Q: What does PET-OMat-S (machine-learned potential) give for a two-dimensional structure of MoSSe?
A: The lowest optical phonon at the zone centre (negative if imaginary) is 200.6 cm⁻¹.

Q: What does HSE06@PBE give for Ga3Al3P5As (P3m1) (+1% biaxial strain in the (0001) plane, other dimensions held)?
A: The calculated band gap is 2.02 eV.

Q: What does r2SCAN meta-GGA give for CsF6Sb (R-3)?
A: The calculated smallest direct gap is 6.613 eV.

Task: estimate the MS2 result for lanthanum titanium manganese oxide (La2TiMnO6) (Fm-3m) (remark: doubtful: it includes the strain energy of another functional's geometry).
Answer: energy of formation -3.14 eV per atom

Task: estimate the rigid-ion Morse (force field) result for ordered Sn0.5Si0.5O2 (Cmmm) (+1.2% (010) biaxial strain).
Answer: lowest optical phonon at the zone centre (negative if imaginary) -239.8 cm⁻¹

Task: estimate the PET-OMat-S (machine-learned potential) result for scandium gallium oxide (ScGaO3) (P63/mmc) (-2.4% (11-20) biaxial strain).
Answer: energy relative to the unstrained cell 11.04 meV/atom and mean in-plane stress, positive in tension -6.374 GPa

Q: What does DFT (PBEsol) give for C5GePb5Sn (Cm)?
A: The lattice constant a is 6.637 Å, the lattice constant b is 11.48 Å, the lattice constant c is 6.597 Å, the density is 9.008 g/cm³, the mean distance to the nearest neighbour is 2.279 Å and the β of the conventional cell is 109.2 °.

Q: What does rSCAN give for ordered Zr0.25Ti0.75O2 (P-4m2)?
A: The calculated smallest direct gap is 2.579 eV.

Task: estimate the DFT (PBE) result for Zn3ScGaO6 (R3m).
Answer: volume 12.3 Å³ per atom

Q: What does r2SCAN meta-GGA give for barium cobalt rhenium oxide (Ba4CoRe2O12) (R-3m)?
A: The net moment is 0.16 μB per atom.
In experiments on it, the saturation moment per atom is 0.08421 μB (powder, 1.8 K, SQUID saturation magnetization).

Task: estimate the LAK result for titanium tungsten nitride (TiWN2) (P-6m2) (at 7.5 GPa).
Answer: density of states within about 0.2 eV of the Fermi level 0.301 states/eV per atom and mean Fermi velocity 2.171 10⁵ m/s

Q: What does DFT (PBE) give for titanium germanide (TiGe2) (I4/mmm)?
A: The energy of formation is -0.26 eV per atom.

Task: estimate the rev-vdW-DF2 result for P2PbSi (R3m) (at 2 GPa).
Answer: lattice constant a 3.705 Å, lattice constant c 24.84 Å, density 5.013 g/cm³, mean distance to the nearest neighbour 2.343 Å, shortest distance from Si to its first shell of neighbours 2.200 Å and longest distance from Si to its first shell of neighbours 2.338 Å

Task: estimate the MACE-MPA-0 (machine-learned potential) result for yttrium vanadium arsenide (YVAs2) (P4/mmm) (+1.5% (001) biaxial strain).
Answer: energy relative to the unstrained cell 5.432 meV/atom and mean in-plane stress, positive in tension 2.639 GPa

Q: What does PET-OMat-S+D3(BJ) (machine-learned potential) give for trigonal In2S3 (P-3m1) (+2% equibiaxial strain in (0001), other strain components zero)?
A: The energy relative to the unstrained cell is 8.336 meV/atom and the mean in-plane stress, positive in tension is 2.843 GPa.

Q: What does r2SCAN meta-GGA give for tantalum niobium nitride (Ta2NbN3) (R32) (+1.6% (10-10) biaxial strain) (remark: without LO-TO splitting)?
A: The top optical phonon is 577 cm⁻¹.

Task: estimate the PET-OMat-S (machine-learned potential) result for intermetallic MgCo3Ni3Sn6 (Cmm2) (+0.8% (001) biaxial strain).
Answer: energy relative to the unstrained cell 1.387 meV/atom and mean in-plane stress, positive in tension 1.650 GPa

Task: estimate the PET-OMat-S+D3(BJ) (machine-learned potential) result for Cd6STe6Zn (Cm) (-0.5% (100) biaxial strain).
Answer: volume 32.0 Å³ per atom

Q: What does DFT (PBE) give for Cd3HgS2Se2 (P3m1)?
A: The volume is 28.0 Å³ per atom.

Task: estimate the r2SCAN meta-GGA result for Be5Sc (P6/mmm) (-1.5% biaxial strain in the (0001) plane, other dimensions held).
Answer: density of states within about 0.2 eV of the Fermi level 0.259 states/eV per atom, energy relative to the unstrained cell 4.428 meV/atom and mean in-plane stress, positive in tension -4.482 GPa

Q: What does HSE06@PBE give for Ge5N8Zr (R-3m)?
A: The calculated band gap is 2.02 eV.

Task: estimate the SevenNet-0 (machine-learned potential) result for AlInLuO6Sc (R3).
Answer: energy of formation -2.87 eV per atom

Task: estimate the PET-MAD-S 1.6 (machine-learned potential) result for Y2CdP2Br2 (R3m).
Answer: volume 29.4 Å³ per atom

Task: estimate the HSE06@PBE result for a two-dimensional structure of GeMgO4Sn2 (uniaxially strained by +0.8% along a shortest lattice vector).
Answer: calculated band gap 3.30 eV

Q: What does r2SCAN meta-GGA give for zirconium oxide (ZrO2) (Pbcn)?
A: The volume is 12.4 Å³ per atom.
Measurements on ZrO2 (P21/c) find a volume of 11.73 Å³/atom (298 K, diffraction).

Q: What does DFT (PBEsol) give for TiNiAl2 (Pmc21) (+1% biaxial strain in the (100) plane)?
A: The density of states within about 0.2 eV of the Fermi level is 0.785 states/eV per atom, the energy relative to the unstrained cell is 1.518 meV/atom and the mean in-plane stress, positive in tension is 2.166 GPa.

Q: What does DFT (PBEsol) give for C3O8Sn (C2)?
A: The density is 4.146 g/cm³, the mean distance to the nearest neighbour is 1.426 Å, the lattice constant a is 5.861 Å, the lattice constant b is 5.920 Å, the lattice constant c is 6.527 Å and the β of the conventional cell is 90.24 °.

Task: estimate the PBE+U result for europium scandium platinum silicide (EuSc2PtSi3) (Pnma).
Answer: net moment 1.04 μB per atom

Q: What does HSE06 hybrid DFT give for BeTe (F-43m)?
A: The calculated band gap is 2.62 eV.
Measurements on it find a band gap of 2.8 eV (zinc blende, 300 K, indirect, optical reflection).

Task: estimate the HSE06 hybrid DFT result for a two-dimensional structure of ordered Cd0.5Hg0.5Br2.
Answer: calculated smallest direct gap 3.253 eV

Task: estimate the vdW-DF-cx result for C15 CaNi2.
Answer: volume 14.7 Å³ per atom

Q: What does DFT (PBE) give for strontium cadmium arsenide (SrCd2As2) (P-3m1)?
A: The density is 5.808 g/cm³, the mean distance to the nearest neighbour is 2.843 Å, the lattice constant a is 4.516 Å, the lattice constant c is 7.484 Å and the mean distance from the As site to its 7 nearest neighbours is 2.963 Å.
In experiments on SrCd2As2 (P-3m1), a = 4.46, c = 7.42 Å.